Simulation summary

| Crystal | Symmetry | experiment | Method | Remark | Volume [Å^3/atom] |
|---|---|---|---|---|---|
| Bi8Sr5Ba3O20 | Pm, #6 | - | DFT (PBEsol) | - | 20 |
| Sc3Au3Zn2Sn | Amm2 | - | r2SCAN meta-GGA | - | 19 |
| NiMoV2 | P4/mmm, #123 | - | DFT (PBEsol) | - | 13 |
| Ag3Mg | P63/mmc, #194 | Ag3Mg (Pm-3m): volume 17.34 Å³/atom (diffraction) | EAM (force field) | - | 18 |
| Pt3V2Se5Te5 | Cm, #8 | - | rVV10 | - | 24 |
| Ga3NPAs | Imm2, #44 | - | HSE06 hybrid DFT | - | 18 |
| Ga3AlHg4Co4Rh4 | P-43m, #215 | - | MACE-MPA-0 (machine-learned potential) | - | 15 |
| CaKAs | P4/nmm, #129 | - | HSE06 hybrid DFT | - | 34 |
| TiNbAl | P63/mmc | - | MACE-MPA-0 (machine-learned potential) | - | 17 |
| In6Pd4Sr | I-42m, #121 | - | PET-OMat-S (machine-learned potential) | - | 23 |
| Bi2LuYO8 | C2, #5 | - | r2SCAN meta-GGA | - | 13 |
| Nb2SrBa3O9 | P-3m1, #164 | Nb2SrBa3O9 (P63/mmc): volume 16.33 Å³/atom (diffraction) | r2SCAN meta-GGA | - | 16 |
| Ta4Pb3CdO14 | R-3m, #166 | - | r2SCAN meta-GGA | - | 14 |
| Hg2Zn2STe3 | Cm, #8 | - | Stillinger-Weber (force field) | - | 29 |
| PrRh2Si2 | I4/mmm | - | r2SCAN meta-GGA | - | 17 |
| Hg6CdZn3S4Te6 | Pm, #6 | - | PET-OMat-S+D3(BJ) (machine-learned potential) | - | 29 |
| Hg2Ag4SeSI4 | Cm, #8 | - | PET-OMat-S (machine-learned potential) | - | 34 |
| La4IrRh3Au2 | Cm | - | MACE-MPA-0 (machine-learned potential) | - | 24 |
| Mo3W3Si2 | R32 | - | PET-OMat-S (machine-learned potential) | - | 15 |
| Pt5PdCo4Fe2 | Cm, #8 | - | DFT (PBEsol) | - | 13 |
| Al2NiRu2Nb | Amm2, #38 | - | DFT (PBEsol) | - | 14 |
| Ni2Ge | P-62m, #189 | - | r2SCAN meta-GGA | - | 12 |
| Sn3Pt2RhLa3 | P-62m, #189 | - | DFT (PBEsol) | - | 23 |
| Al4Pt3Pd3Ca2 | Cmmm, #65 | - | SevenNet-0 (machine-learned potential) | - | 18 |
| In4Ag4Se5S3 | P1, #1 | - | MACE-MPA-0 (machine-learned potential) | - | 28 |
| Ir6Zr2B | Fm-3m, #225 | - | r2SCAN meta-GGA | - | 15 |
| Al3Pt3ZrHf2 | Amm2, #38 | - | MS2 | - | 17 |
| Ga2AlInP3As | Cm | - | DFT (PBEsol) | - | 22 |
| PtPd5Cr2 | I4/mmm, #139 | - | MACE-MPA-0 (machine-learned potential) | not the ground state | 15 |
| Pt5Al | Cmmm | - | r²SCAN+SOC | - | 15 |
| Hg2Cd2MgTe5 | Imm2, #44 | - | r2SCAN meta-GGA | - | 35 |
| Rh4ZrSc5 | P4/mmm, #123 | - | DFT (PBEsol) | - | 17 |